Compound, Space group, System, Method, Remark, Volume [Å³ per atom], observed
zinc silicon nitride (ZnSiN2), "R3m, No. 160", -, BLYP+D3(BJ), -, 10.6, -
calcium thioaluminate (CaAl2S4), "R-3m, No. 166", -, HSE06+D3, -, 22.4, -
ZrTi2AgN, "P4/mmm, No. 123", -, r²SCAN+D3(BJ)+SOC, -, 15.1, -
Ca3NSb, Pm-3m, at 1.5 GPa, DFT-PBEsol, -, 21.6, Ca3NSb (Pm-3m) at ambient pressure: volume = 22.87 Å³/atom (diffraction)
AgIn3Sb2Te2, P-4m2, +3% biaxial strain in the (001) plane, optB88-vdW, -, 37.1, -
V2CGa, "P63/mmc, No. 194", -, SOGGA11, -, 12.5, -
WVGeSi3, "Amm2, No. 38", -, DFT-PBEsol, -, 13.4, -
zinc-blende Sn0.5Ge0.5, -, at 0.5 GPa, WC, -, 28.3, -
ordered Ta2CSi0.5Ge0.5, "P-6m2, No. 187", -, DFT-r2SCAN, -, 13.9, -
LaAu3B, "Pm-3m, No. 221", -, DFT-HSE06, -, 19.1, -
Ga2AlP3, "P3m1, No. 156", +2% biaxial strain in the (0001) plane, CHGNet 0.3.0 (machine-learned potential), -, 21.2, -
HfNb2Si2C5, P3m1, -, r²SCAN+D3(BJ)-ATM, -, 12.9, -
CaPb4Se5, "I4/m, No. 87", -, DFT-r2SCAN, -, 28.9, -
K2ZnSe2, Ibam, -, DFT-PBEsol, -, 28.7, -
BaY3Pd, "Pm-3m, No. 221", -, mBEEF, -, 35.7, -
2H delafossite silver aluminum oxide, -, -, DFT-PBEsol, -, 11.0, volume = 11.09 Å³/atom (diffraction)
MgMn3AuSn, "R3m, No. 160", -, DFT-PBEsol, not the ground state; doubtful, 14.7, -
Hf3TiO8, C2/m, -, DFT-HSE06, -, 12.0, -
HgZn3S4, Cm, at 1 GPa, DFT (LDA), -, 20.1, -
Pd6Pt2Ag, "Immm, No. 71", -, HSE12s, -, 15.2, -
indium(III) nitride (InN), "F-43m, No. 216", -, N12, -, 15.4, InN (P63mc): volume = 15.39 Å³/atom (diffraction)
Ti4MoAl3, P4/mmm, -, SevenNet-l3i5 (machine-learned potential), -, 16.1, -
Mg2ZnCd3Se3Te3, "Cm, No. 8", -, PET-MAD-S 1.6 (machine-learned potential), -, 30.1, -
Ga2C, "P-3m1, No. 164", -, DFT-PBEsol, -, 12.7, -